DFT results

ordered Ge0.5Si0.5O2 in P21, neutral Si vacancy defect, calculated in a cell of 24 atoms by HSE06@PBE (remark: doubtful) -> calculated widest band gap in the vicinity of the Fermi level 2.445 eV
ThOS in P4/nmm, neutral Cu interstitial, 24-atom cell by r2SCAN+D3(BJ)-ATM -> calculated widest band gap in the vicinity of the Fermi level 1.151 eV, calculated E_gap (HOMO-LUMO) 0.000 eV; vs experiment: undoped ThOS (P4/nmm): band gap 2.22 eV (single crystal, single-crystal optical absorption)
Sn3PbTe4 in Pm-3m by B3LYP -> calculated widest band gap in the vicinity of the Fermi level 0.843 eV, calculated E_gap (HOMO-LUMO) 0.843 eV
ordered Ga0.6Al0.4As0.4Sb0.6 in Cm, neutral Sb-on-As antisite, calculated in a cell of 30 atoms by DFT (PBEsol) -> calculated widest band gap in the vicinity of the Fermi level 0.353 eV, calculated E_gap (HOMO-LUMO) 0.353 eV
spinel cadmium gallium oxide, neutral Ga vacancy defect, calculated in a cell of 28 atoms by DFT (LDA) -> calculated widest band gap in the vicinity of the Fermi level 1.372 eV, calculated E_gap (HOMO-LUMO) 0.000 eV; vs experiment: undoped CdGa2O4 (Fd-3m): band gap 3.5 eV (powder, diffuse reflectance)
ordered WS1.25Se0.75 in P3m1 by PBE+D3(BJ) -> calculated widest band gap in the vicinity of the Fermi level 0.462 eV, calculated E_gap (HOMO-LUMO) 0.462 eV
LaB2O4Cl in P-1 by DFT (PBEsol) -> calculated widest band gap in the vicinity of the Fermi level 4.638 eV, calculated E_gap (HOMO-LUMO) 4.638 eV
scandium cadmium indium oxide (ScCdInO4) in R3m, neutral native Cd interstitial, calculated in a cell of 28 atoms by DFT (PBEsol) -> calculated widest band gap in the vicinity of the Fermi level 0.740 eV, calculated E_gap (HOMO-LUMO) 0.430 eV
scandium orthoaluminate (ScAlO3) in Cm by hybrid DFT (HSE06) -> calculated widest band gap in the vicinity of the Fermi level 5.640 eV, calculated E_gap (HOMO-LUMO) 5.640 eV
indium gallium aluminum nitride (InGa3Al2N6) in Cm by HSE06@PBE -> calculated widest band gap in the vicinity of the Fermi level 2.850 eV, calculated E_gap (HOMO-LUMO) 2.850 eV
ferroelectric lithium metatantalate in R3c, Nb-for-Ta substitution, 1 out of 8 by DFT (LDA) -> calculated widest band gap in the vicinity of the Fermi level 3.506 eV, calculated E_gap (HOMO-LUMO) 3.506 eV; vs experiment: undoped LiTaO3 (R3c): band gap 4.8 eV
ordered Mg0.25Zn0.75O in Cm, Ga-for-Zn substitution (site 1 of 3), biaxial ε∥ = -2.4% on (11-20), doping level 1/12 by DFT (r2SCAN) -> calculated widest band gap in the vicinity of the Fermi level 1.393 eV, calculated E_gap (HOMO-LUMO) 0.000 eV; vs experiment: Mg0.25Zn0.75O (alloy, P63mc): band gap 3.83 eV (film, optical absorption)
Li4BaSe2I2 in P4/mmm, Bi-for-Se substitution, 1 out of 8 by HSE06@PBE -> calculated widest band gap in the vicinity of the Fermi level 1.101 eV, calculated E_gap (HOMO-LUMO) 1.101 eV, total spin magnetic moment of the cell 1 Bohr magnetons, largest atomic spin magnetic moment 0.241 Bohr magnetons
SnSSe in P3m1, In-for-Sn substitution (site 5 of 5), doped with 20% indium by DFT (r2SCAN) -> calculated widest band gap in the vicinity of the Fermi level 0.606 eV, calculated E_gap (HOMO-LUMO) 0.000 eV; vs experiment: SnSSe (alloy, P-3m1): band gap 1.59 eV (nanostructure, diffuse reflectance)
TiSi2O6 in C222, neutral Si-on-Ti antisite, 36-atom cell by HSE03 -> calculated widest band gap in the vicinity of the Fermi level 5.593 eV, calculated E_gap (HOMO-LUMO) 5.593 eV
rutile SnO2 in P42/mnm, under -0.8% of biaxial strain in the (001) plane by HSE06@PBE -> calculated widest band gap in the vicinity of the Fermi level 2.813 eV, calculated E_gap (HOMO-LUMO) 2.813 eV; vs experiment: SnO2 (P42/mnm): band gap 3.6 eV (n-type)
layered hexagonal aluminium nitride, neutral Li interstitial, calculated in a cell of 32 atoms by MS2 -> calculated widest band gap in the vicinity of the Fermi level 3.466 eV, calculated E_gap (HOMO-LUMO) 0.000 eV; vs experiment: undoped AlN (adamantine, P63mc): band gap 6.2 eV (300 K)
K2NiF4-type Rb2MgF4 in I4/mmm by HSE06@PBE -> calculated widest band gap in the vicinity of the Fermi level 8.705 eV, calculated E_gap (HOMO-LUMO) 8.705 eV
CaCl2 in Fm-3m, neutral Ca vacancy, 24-atom cell by PBE+D3(BJ) (remark: doubtful: the moment doesn't fit the electron count, so bands are partly filled on this k-mesh) -> calculated widest band gap in the vicinity of the Fermi level 4.932 eV, calculated E_gap (HOMO-LUMO) 0.000 eV; vs experiment: undoped CaCl2 (Pnnm): band gap 10.5 eV (single crystal, XPS and quantum yield)
ordered Mg0.5Hg0.5Se0.5Te0.5 in R3m by HSEsol -> calculated widest band gap in the vicinity of the Fermi level 0.972 eV, calculated E_gap (HOMO-LUMO) 0.972 eV
ordered InSe0.75S0.25 in P3m1, neutral In vacancy defect (site 1 of 4), calculated in a cell of 32 atoms by PBE+D3(BJ) -> calculated widest band gap in the vicinity of the Fermi level 0.241 eV
RbMnSb in P4/nmm, Mg substituting for Mn, under -1.5% of biaxial strain in the (001) plane (on the ordered crystal's own axes), 1 in 8 by SCAN -> calculated widest band gap in the vicinity of the Fermi level 0.798 eV, calculated E_gap (HOMO-LUMO) 0.798 eV
zirconium disulphide (ZrS2), neutral S vacancy defect in a sheet, with -0.75% equibiaxial in-plane strain applied to a 36-atom cell by hybrid DFT (HSE06) -> calculated widest band gap in the vicinity of the Fermi level 1.791 eV, total spin magnetic moment of the cell 0.000 Bohr magnetons, largest atomic spin magnetic moment 0.000 Bohr magnetons
SnSi4C5 in R3m, Ga substituting for Si (site 2 of 4), 1 in 12 by PBE0 -> calculated widest band gap in the vicinity of the Fermi level 1.947 eV, calculated E_gap (HOMO-LUMO) 0.000 eV